Computed values

Crystal; Space group; Case; Theory; Remark; Result; measured
ordered Hf₀.₅Zr₀.₅Co₂; #216; -; MACE-MPA-0 (machine-learned potential); -; bulk modulus 175 GPa; -
Ba₂SiS₄; #11; -; PBEsol; -; bulk modulus 33 GPa; -
Sn₂RuNiLa; #119; -; r²SCAN; without LO-TO splitting; highest optical phonon frequency at Γ 242 cm⁻¹; -
InAlPAs; P-4m2; -; PBEsol; -; bulk modulus 70 GPa; -
Ni₃La₂P₄; #115; -; r²SCAN; -; intrinsic resistivity at 300 K 47.9 μΩ cm; -
Mn₃Ir₃CrV; #187; -; HISS; -; calculated electronic band gap 0.00 eV; -
NiV; #10; at the lattice parameters of VRh; r²SCAN+rVV10; -; DOS near EF (about ±0.4 eV) 1.314 states/eV per atom; -
HgAg₂Br₂I₂; #1; (010) biaxial strain, ε = +1.5%; r²SCAN; -; "lowest optical phonon frequency at Γ (imaginary shown as negative) 21.92 cm⁻¹; mean clamped-ion dielectric constant 4.538; mean long-wavelength refractive index 2.130"; -
Hf2Sn; I4/mmm; -; mBEEF; -; "DOS near EF (about ±0.2 eV) 0.515 states/eV per atom; average Fermi velocity 3.415 10⁵ m/s"; -
MgO2; Pa-3; -2% biaxial strain in the (001) plane; r²SCAN; without LO-TO splitting; highest optical phonon frequency at Γ 925 cm⁻¹; -
breithauptite (NiSb); -; -; HSE06; -; average volume per atom 16.9 Å3/atom; volume 17.22 Å³/atom (diffraction)
Fr₅HBr₄; #87; -; DD-r²SCANH+SOC; -; calculated minimum direct band gap 5.439 eV; -
CO₂; #5; -; HSE06; -; average volume per atom 9.1 Å3/atom; CO2 (Pa-3): volume 14.82 Å³/atom (150 K, diffraction)
ordered Cs₁.₅Li₁.₅Bi; #166; -; r²SCAN+D3(BJ)-ATM; without LO-TO splitting; highest optical phonon frequency at Γ 432 cm⁻¹; -
InBSb₂; #115; -; PET-OMat-S (machine-learned potential); without LO-TO splitting; highest optical phonon frequency at Γ 483 cm⁻¹; -
RuTi₂; #63; -; r²SCAN; -; "mass density 7.173 g/cm3; mean nearest-neighbour distance 2.599 Å; lattice constant a 3.092 Å; b-axis lattice constant 13.29 Å; unit cell dimension c 4.434 Å; shortest interatomic distance involving Ru 2.579 Å"; -
Ca₂RbCl₅; #71; 3 GPa; PBEsol; -; "lowest optical phonon frequency at Γ (imaginary shown as negative) 65.98 cm⁻¹; mean clamped-ion dielectric constant 3.156; mean long-wavelength refractive index 1.776"; -
ordered Mg₀.₂₅Cd₀.₂₅Zn₀.₅Se; #111; -; PET-MAD-S 1.6+D3(BJ) (machine-learned potential); -; "elastic stiffness coefficient c44 29.67 GPa; VRH Poisson's ratio 0.329; polycrystalline longitudinal elastic wave velocity vl 4.160 km/s; polycrystalline transverse sound velocity 2.099 km/s; θD^el 241.0 K"; -
ordered Nb₀.₇₅Ta₀.₂₅; #225; -; PBEsol; without LO-TO splitting; highest optical phonon frequency at Γ 210 cm⁻¹; -
beta-Nb₂N; #162; -; PBEsol; -; DOS near EF (about ±0.2 eV) 0.392 states/eV per atom; -
Ba4BiAsO8; Cmmm; -0.75% uniaxial strain along [100]; HSE06; without LO-TO splitting; highest optical phonon frequency at Γ 699 cm⁻¹; -
YScO3; Imma; at 5 GPa; SevenNet-0+D3(BJ) (machine-learned potential); -; average volume per atom 12.2 Å3/atom; -
BaSiF; #166; -; M06-SX; -; calculated electronic band gap 0.38 eV; -
BiTaBaO₆; #149; -; PBEsol; -; CBM effective mass 0.47 m0; -